First-principles data

According to r2SCAN+D4, MgAg (R-3m) (biaxially strained by -1.5% in the (0001) plane) has a V/N of 17.9 Å^3/atom. Experimentally, unstrained MgAg (Pm-3m) has a volume of 18.00 Å³/atom (diffraction). At the mBJ level, pyrophanite (MnTiO3) (remark: not the ground state) shows a total magnetic moment per atom of 1.00 μ_B/atom. According to PET-OMat-S (machine-learned potential), EuGeN2 (P3m1) (-1% biaxial strain in the (0001) plane) has an E(ε) − E(0) of 0.629 meV atom⁻¹ and a mean in-plane normal stress in the tension-positive convention of -0.620 GPa. According to PET-OMAD-S (machine-learned potential), SnCd6SeTe6 (Cm) (remark: doubtful) has a formation energy of -0.29 eV atom⁻¹. At the B3LYP level, ScYAl2O6 (P-3m1) (+1.6% biaxial strain in the (11-20) plane) shows a calculated smallest direct gap of 6.332 eV. According to DFT (PBE), LiMg2Ag (Fm-3m) has a formation energy of -0.22 eV atom⁻¹. At the PBE+D3(BJ) level, hexagonal GaN (+1.5% biaxial strain parallel to (0001), zero out-of-plane strain) shows a calculated smallest direct gap of 1.515 eV. In the lab, unstrained GaN (wurtzite, P63mc) shows a band gap of 3.4 eV (optical). According to TPSS, Cu2AlGaO4 (P-3m1) (biaxially strained by -2% in the (0001) plane) (remark: doubtful) has a harmonic mean of the directional hole effective masses of 3.328 m_e. According to WC, Hf2ZrTiSi4 (Pm) has an average DOS within approximately ±0.2 eV of the Fermi level of 0.265 states/eV per atom. According to DFT (PBEsol), GeTi3O8 (P312) has a V/N of 23.1 Å^3/atom. According to HSE06+D4, In4Ga3As7 (R3m) (biaxially strained by -3% in the (0001) plane) has a calculated band gap Eg of 0.53 eV. According to DFT-LDA, orthorhombic NiGe (Pnma) has a maximum first-shell bond length around germanium of 2.461 Å. At the DFT (PBEsol) level, Mo3CrN4 (P-3m1) (uniaxial strain ε = -0.8% along [1-100]) shows a V/N of 9.3 Å^3/atom. At the PET-OMat-S (machine-learned potential) level, Ge (I4/mmm) shows a V/N of 19.5 Å^3/atom. Experimentally, Ge (Fd-3m) has a volume of 22.63 Å³/atom (298 K, diffraction). At the DFT (r2SCAN) level, Si2CGe (Pmm2) (+6.75% shear strain between [100] and [001]) shows a calculated band gap Eg of 0.00 eV. At the DFT-LDA level, sapphire (Al2O3) shows a formation energy of -3.51 eV atom⁻¹. In experiments on it, the formation enthalpy is -1671 kJ/mol (α, 298 K). At the RPBE level, Mn6AgZnN2 (P4/mmm) (uniaxial strain ε = +1% along [110]) shows an average DOS within approximately ±0.2 eV of the Fermi level of 0.768 states/eV per atom, a spin polarization near the Fermi level of -9.02 % and a largest single-site spin moment (m_max) of 3.049 Bohr magnetons. According to DFT (PBEsol), Ba2AgO6I (Fm-3m) (remark: doubtful) has a formation energy of -1.62 eV atom⁻¹. At the DFT-LDA level, AgGaSeTe (Cm) (uniaxial strain ε = -1.6% along [001]) shows an average DOS within approximately ±0.2 eV of the Fermi level of 0.412 states/eV per atom, a mean Fermi velocity ⟨vF⟩ of 6.868 10⁵ m/s, an E(ε) − E(0) of 0.835 meV atom⁻¹ and an applied uniaxial stress (σ > 0 for tension) of -0.665 GPa. According to revTPSS, PdFe2 (C2/m) (remark: not the ground state) has a total magnetic moment per atom of 0.00 μ_B/atom. According to DFT (r2SCAN), wurtzite AlSb (P63mc) (+1.6% biaxial strain in the (0001) plane) has an E(ε) − E(0) of 5.880 meV atom⁻¹ and a mean in-plane normal stress in the tension-positive convention of 1.950 GPa. At the DFT (PBEsol) level, Li4SiGeO6 (Cm) (uniaxial strain ε = +2.4% along [001]) shows a V/N of 10.3 Å^3/atom. At the RPBE+D3 level, KLaSi4 (Pmmm) (remark: doubtful: it includes the strain energy of another functional's geometry) shows a formation energy of -0.19 eV atom⁻¹. According to DFT-LDA, TiSe2 (P63/mmc) (at 2 GPa) has a H − H(1T) of 147.6 meV atom⁻¹. At the PBE0@PBE level, Pb3F5I (Cmc21) (at 4.5 gigapascals) shows a calculated band gap Eg of 4.72 eV. At the DFT-LDA level, TaReB4 (P-6m2) shows a formation energy of -0.40 eV atom⁻¹. At the r2SCAN+D4 level, Al2Se2Te (R3m) shows an average DOS within approximately ±0.2 eV of the Fermi level of 0.193 states/eV per atom. At the PET-OMat-S (machine-learned potential) level, Al2B2N3As (Pmm2) shows a lowest q = 0 optical phonon frequency ν_opt (minus sign if imaginary) of -186.6 1/cm. According to revPBE, GeCr2SiTe6 (R3) has a total magnetic moment per atom of 0.60 μ_B/atom. According to PET-OMat-S (machine-learned potential), HfVSi4 (Amm2) (strained +2.25% in shear between [100] and [010]) has an E(ε) − E(0) of 2.520 meV atom⁻¹ and a shear stress σs of 2.409 GPa. At the DFT (r2SCAN) level, Cd3ZnS3Se (Pm) (uniaxial strain ε = +2.25% along [010]) shows a maximum first-shell bond length around cadmium of 2.665 Å and a mean lateral strain ε_lat of -0.790 %. According to DFT (r2SCAN), K4TiCO6 (C2) has a calculated smallest direct gap of 4.283 eV.